Computed values

crystal & space group & system & experiment & theory & result \\
\hline
Ba2SrW2O9 & No. 166 & - & - & SOGGA11 & computed smallest direct gap 3.048 eV \\
CuAu-ordered GaAlN2 & - & at p = 5 GPa & - & DFT (LDA) & computed smallest direct gap 3.002 eV \\
BNbO4 & F-43m & -1% biaxial strain in the (001) plane & - & DFT-HSE06 & computed smallest direct gap 6.309 eV \\
MgHg4STe4 & I-4m2 & +1.5% biaxial strain in the (001) plane & - & DFT-HSE06 & computed smallest direct gap 0.520 eV; energy relative to the unstrained cell 1.949 meV/atom; mean in-plane stress, positive in tension 0.625 GPa \\
Sr3CaBr8 & No. 139 & +3% strain along [001], no Poisson relaxation & - & evGW0@PBEsol & computed smallest direct gap 5.973 eV \\
LaSeF & No. 166 & constrained to the LaSF lattice & unstrained LaSeF (P4/nmm): band gap = 2.3 eV (powder, diffuse reflectance) & AM05 & computed smallest direct gap 2.670 eV \\
Sn2PtS3Se3 & No. 8 & - & - & DFT (LDA) & computed smallest direct gap 1.095 eV \\
CsRbCaCl4 & I4mm & - & - & DFT-r2SCAN & computed smallest direct gap 5.788 eV \\
ZnGeN2 & I-42d & - & ZnGeN2 (Pna21): band gap = 3.3 eV (approximate value) & PBE0 & computed smallest direct gap 3.694 eV \\
NaNCO & No. 63 & - & - & evGW0@r2SCAN & computed smallest direct gap 8.821 eV \\
chalcopyrite AgInTe2 & - & - & smallest direct gap = 1.12 eV (300 K, absorption) & DFT-HSE06 & computed smallest direct gap 0.956 eV \\
ScAlN2 & No. 123 & at p = 1.5 GPa & - & DFT (LDA) & computed smallest direct gap 0.498 eV \\